Simulation summary

compound & symmetry & system & method & remark & result & experiment \\
\hline
CoAgCu$_{4}$ & #38 & 1:1 superlattice & GGA-PBEsol & - & atomic volume 12.1 Å³ per atom & - \\
MnRh & Pm-3m & - & PBEsol+DMFT & - & maximum long-time d-shell magnetic moment in the paramagnetic phase 3.730 μ_B; largest equal-time local magnetic moment of any d shell 3.870 μ_B & - \\
Sc$_{4}$SbAsS$_{2}$ & #166 & 1:1 superlattice & rMS-RPBEl & doubtful: it includes the strain energy of another functional's geometry & ΔH$_{f}$ -1.49 eV per atom & - \\
CuRuAl$_{2}$ & #123 & 1:1 superlattice & PET-OMat-S (machine-learned potential) & - & ΔH$_{f}$ -0.52 eV per atom & - \\
V3Mo3Si2 & R32 & 1 + 1 superlattice & PET-OMAD-S (machine-learned potential) & - & ΔH$_{f}$ -0.51 eV per atom & - \\
WNbSe$_{4}$ & #187 & - & GFN1-xTB (tight binding) & - & atomic volume 18.3 Å³ per atom & - \\
CuSbTe$_{2}$ & #166 & - & LDA & doubtful: it includes the strain energy of another functional's geometry & ΔH$_{f}$ 0.40 eV per atom & - \\
InAl$_{2}$NAsP & #6 & 1:1 superlattice & optB88-vdW & - & computed E$_{gap}$ 0.00 eV & - \\
Mg$_{4}$NiPdAl$_{2}$ & #164 & 2:2 superlattice & LDA & doubtful: the k-mesh, or the interpolation on it, may be too coarse & average DOS within approximately ±0.4 eV of the Fermi level 0.333 states/eV per atom & - \\
CuAl2-type Mo$_{2}$B & - & - & optB88-vdW & - & computed E$_{gap}$ 0.00 eV & band gap = 0 eV (a metal, no gap) \\
BSe & - & nanosheet, bilayer, one layer rotated by 180°, Se directly above B & MS-B86bl & - & conduction band minimum below the vacuum level 2.78 eV & - \\
CaMg$_{2}$S$_{3}$ & #164 & - & PET-OMat-S+D3(BJ) (machine-learned potential) & - & C$_{44}$ 55.41 GPa; ν$_{H}$ 0.228; longitudinal acoustic velocity (polycrystalline average) 7.218 km/s; shear sound speed (polycrystalline) 4.284 km/s; θ$_{D}$ from elastic constants 531.5 K & - \\
VWO$_{4}$ & #31 & 2:2 superlattice & vdW-DF-C09 & doubtful: it includes the strain energy of another functional's geometry & ΔH$_{f}$ -2.24 eV per atom & - \\
Ti3Pt & Pm-3m & - & PET-MAD-S 1.6 (machine-learned potential) & - & atomic volume 16.1 Å³ per atom & Ti3Pt (Pm-3n): volume = 15.91 Å³/atom (diffraction) \\
ZrTiCl$_{4}$Br$_{4}$ & #3 & 1:1 superlattice & rev-vdW-DF2 & doubtful & conduction-band effective mass 3.93 m_0 & - \\
HfZrO$_{4}$ & #6 & 3:3 superlattice & HSE & - & crystal density 8.234 g/cm3; mean nearest-neighbor separation 2.070 angstrom; lattice parameter a 3.761 angstrom; unit cell dimension b 10.36 angstrom; c 5.182 angstrom; lattice parameter β (conventional cell) 90.08 ° & - \\